{"compound": "Ga2AlN3", "space_group": "Immm", "system": "-2% uniaxial strain along [100]", "method": "HSE06@PBE", "theoretical bandgap energy [eV]": 2.45, "experimental value": "Ga2AlN3 (alloy, P63mc): band gap = 4.09 eV (film, photoluminescence peak)"}
{"compound": "orthorhombic FeTe2", "system": "-3% uniaxial strain along [010]", "method": "PBEsol", "theoretical bandgap energy [eV]": 0.00, "experimental value": "unstrained FeTe2 (Pnnm): band gap = 0.35 eV (electrical transport)"}
{"compound": "AlBiFe2O6", "space_group": "R3", "system": "+1.5% uniaxial strain along [0001]", "method": "PBEsol", "theoretical bandgap energy [eV]": 0.43}
{"compound": "Cs2AgAlF6", "space_group": "Fm-3m", "method": "rev-vdW-DF2", "theoretical bandgap energy [eV]": 3.46}
{"compound": "SiGe5N8", "space_group": "I-4", "system": "+1.5% biaxial strain in the (001) plane", "method": "PBE", "theoretical bandgap energy [eV]": 1.94}
{"compound": "Ge2N2O", "space_group": "Imm2", "system": "-1.5% uniaxial strain along [010]", "method": "HSE06@PBE", "theoretical bandgap energy [eV]": 3.91}
{"compound": "LuNbO4", "space_group": "P-4m2", "method": "rSCAN", "theoretical bandgap energy [eV]": 1.76}
{"compound": "ScAl4BN6", "space_group": "P3m1", "system": "at 4.5 GPa", "method": "r2SCAN", "theoretical bandgap energy [eV]": 2.77}
{"compound": "TiRuIrAl", "space_group": "P4mm", "system": "+3.6% biaxial strain in the (110) plane", "method": "PBEsol", "theoretical bandgap energy [eV]": 0.00}
{"compound": "HfZrS4", "space_group": "C2/m", "system": "C2/m order with 67% unlike pairs", "method": "HSE06", "theoretical bandgap energy [eV]": 1.57}
{"compound": "BaGa2As2", "space_group": "P2_1/c", "system": "+2.4% biaxial strain in the (001) plane", "method": "PBE0", "theoretical bandgap energy [eV]": 2.27}
{"compound": "PtIrGeSi", "space_group": "Pmn2_1", "method": "LDA+SOC", "theoretical bandgap energy [eV]": 0.00}
{"compound": "GaTe", "system": "2D sheet", "method": "HSE06@PBE", "theoretical bandgap energy [eV]": 2.13}
{"compound": "SnCO4", "space_group": "Cc", "system": "-1% biaxial strain in the (001) plane", "method": "HSE06@PBE", "theoretical bandgap energy [eV]": 4.14}
{"compound": "Hf2SnSiO8", "space_group": "I-4m2", "system": "-4.5% biaxial strain in the (110) plane", "method": "WC", "theoretical bandgap energy [eV]": 3.87}
{"compound": "ZrNbCN", "space_group": "P4/mmm", "system": "-0.5% biaxial strain in the (001) plane", "method": "r²SCAN+rVV10", "theoretical bandgap energy [eV]": 0.00}
{"compound": "hexagonal BaZrSe3", "space_group": "P63/mmc", "system": "at 1 GPa", "method": "LAK", "theoretical bandgap energy [eV]": 0.00}
{"compound": "GaAl3O6", "space_group": "R3", "method": "GW (G₀W₀@PBE)", "theoretical bandgap energy [eV]": 7.00, "experimental value": "GaAl3O6 (alloy, R-3c): band gap = 7.88 eV (film, XPS energy-loss onset)"}
{"compound": "A15 Nb3Si", "space_group": "Pm-3n", "system": "at 4 GPa", "method": "PBEsol", "theoretical bandgap energy [eV]": 0.00, "experimental value": "Nb3Si (Pm-3n) at ambient pressure: band gap = 0 eV (a metal, no gap)"}
{"compound": "Li2TaNbO6", "space_group": "Pmm2", "method": "PBE0@PBE", "theoretical bandgap energy [eV]": 4.51}
{"compound": "WMoSeTe3", "space_group": "P3m1", "system": "+1% biaxial strain in the (0001) plane, other dimensions held", "method": "rev-vdW-DF2", "theoretical bandgap energy [eV]": 0.48}
{"compound": "Al3SbAs2", "space_group": "P3m1", "system": "on the lattice of Ga3SbAs2", "method": "B3PW91", "theoretical bandgap energy [eV]": 1.89}
{"compound": "MnSbSe2I", "space_group": "C2/m", "system": "spins alternating (001) planes", "method": "PBE", "theoretical bandgap energy [eV]": 0.58}
{"compound": "MgZn3Se4", "space_group": "P3m1", "system": "+4.5% biaxial strain in the (0001) plane, other dimensions held", "method": "LDA", "theoretical bandgap energy [eV]": 1.03}
{"compound": "AlBN2", "space_group": "P3m1", "system": "at 5 GPa", "method": "HSE06@PBE", "theoretical bandgap energy [eV]": 5.27}
{"compound": "NbMoO5", "space_group": "Amm2", "system": "+2% biaxial strain in the (010) plane", "method": "PBE", "theoretical bandgap energy [eV]": 0.00}
{"compound": "Sr4HgCdGe2", "space_group": "R-3m", "system": "-3% biaxial strain in the (11-20) plane", "method": "SCAN", "theoretical bandgap energy [eV]": 0.00}
{"compound": "Ca4Bi2O", "space_group": "I4/mmm", "system": "+3% uniaxial strain along [001]", "method": "PBE0@PBE", "theoretical bandgap energy [eV]": 2.31}
{"compound": "LaYO3", "space_group": "P3m1", "system": "+2% uniaxial strain along [11-20]", "method": "r2SCAN", "theoretical bandgap energy [eV]": 4.54}
{"compound": "Hf3TiO8", "space_group": "P-4m2", "system": "on the lattice of Hf3ZrO8", "method": "GW (G₀W₀@PBE)", "theoretical bandgap energy [eV]": 3.82}
{"compound": "Pb3SnTi2O9", "space_group": "P4/mmm", "method": "HSE06", "theoretical bandgap energy [eV]": 2.98}
{"compound": "SnSi3CGe3", "space_group": "Pmm2", "method": "AM05", "theoretical bandgap energy [eV]": 0.00}